* cubic W₃Ge in Pm3̄n: r2SCAN meta-GGA average QTAIM charge of W 0.16 e, average QTAIM charge of Ge -0.49 e
* V12CuGe3 in Pmmm: r2SCAN meta-GGA D(E_F) 1.04 per eV per atom
* spinel cadmium chromite: r2SCAN+U shifted to the HSE06 gap zero-frequency electronic refractive index 2.09, high-frequency dielectric constant ε_∞ 4.36, refractive index at a wavelength of 589 nm 2.14, Abbe coefficient 27, lowest photon energy with direct absorption coefficient α_dir ≥ 1 μm⁻¹ 4.12 eV, calculated absorption threshold measured from the band-gap energy 0.31 eV [measured: electronic permittivity 4.6 (cubic spinel, single crystal, infrared reflectivity fit)]
* orthorhombic Sc₁₄HfAl in Amm2: r2SCAN meta-GGA Hf atomic magnetic moment μ(Hf) 0.06 μ_B
* orthorhombic Rb₂AgCuF₈ in Immm: r2SCAN meta-GGA volume 16 Å³/atom
* trigonal KCoRhF₆ in P312: r2SCAN+U magnitude of the Co quadrupole coupling constant 98.3 MHz, highest Co NQR frequency 21.1 MHz, electric field gradient (EFG) V_zz at rhodium nuclei -2.07 ×10²¹ V/m², η_Q(Rh) 0.00, electric field gradient (EFG) V_zz at fluorine nuclei 12.7 ×10²¹ V/m², η_Q(F) 0.65
* Rb2NaIrH6 in Fm-3m: r2SCAN meta-GGA volume 14 Å³/atom
* tetragonal Sr₂LaIn in P4mm: r2SCAN meta-GGA ρλ along the worst axis 69.8 ×10⁻¹⁶ Ω m², degree of spin polarization of the current -23 %